First-principles data

Crystal; Space group; System; expt.; Method; Remark; Result
Cu4Pd8La; C2/m, monoclinic; Pd_Cu⁰, supercell of 26 atoms; -; DFT (r2SCAN); -; density of states within about 0.4 eV of the Fermi energy 0.765 states/eV per atom
LiH2N; C2/c, monoclinic; 2D sheet, layer number N = 1; -; rVV10; -; cleavage energy 0.23 J/m^2
Mo3Ti (010); Cmmm, orthorhombic; film 9.0 angstroms in thickness; -; EAM (force field); -; γ_surf 1.96 J/m^2
double perovskite ZrLa2MgO6 (010); -; film 5.8 angstroms in thickness; -; DFT (PBEsol); -; electron affinity (EA) 1.96 eV
Ga2MoNb2 (100); P4/mbm, tetragonal; film 10.1 angstroms in thickness; -; hybrid DFT (HSE06); -; density of states within about 0.2 eV of the Fermi energy 0.502 states/eV per atom
Mg3S2Se (010); Immm, orthorhombic; film 10.6 angstroms in thickness; -; TASK; -; ionization potential (IP) 5.23 eV
Zn2BeTe3 (100); Imm2, orthorhombic; film 10.4 angstroms in thickness; -; hybrid DFT (HSE06); -; electron affinity (EA) 3.12 eV
SrPd4In; F-43m; -; -; DFT (PBEsol); -; bulk modulus B 117 GPa
AlHf3C2 MAX phase; -; V_Al⁰, supercell of 36 atoms; -; hybrid DFT (HSE06); -; density of states within about 0.4 eV of the Fermi energy 0.249 states/eV per atom
RhRb5SeO2; P4/mmm, tetragonal; -; -; DFT (r2SCAN); -; maximum atom-resolved spin moment 1.399 μB
antiferroelectric sodium cyanide (001); -; film 9.7 angstroms in thickness; -; hybrid DFT (HSE06); -; computed lowest direct band-gap energy E_dir 6.120 eV
ZrO2 (zirconium dioxide); -; (110) thin film, thickness ≈ 7 Å; -; DFT (r2SCAN); -; electron affinity (EA) 1.90 eV
InBiS3 (001); Pnma, orthorhombic; film 13.0 angstroms in thickness; InBiS3 (Pnma): band gap = 1.3 eV (film, 500 nm, optical absorption); GW (G₀W₀@r²SCAN); -; computed energy band gap 2.87 eV
Zn4Ni5Ir (110); P4/mmm, tetragonal; film 3.7 angstroms in thickness; -; DFT (PBEsol); -; density of states within about 0.2 eV of the Fermi energy 0.964 states/eV per atom
IrPd3Yb2; R-3m, rhombohedral; -; -; optB88-vdW; doubtful: it includes the strain energy of another functional's geometry; mixing energy relative to YbIr2 and YbPd2 in the Fd-3m structure 37.99 meV/atom
V2Ti3C5; C2/m, monoclinic; Va_V⁰, supercell of 30 atoms; -; DFT (PBEsol); -; density of states within about 0.4 eV of the Fermi energy 0.329 states/eV per atom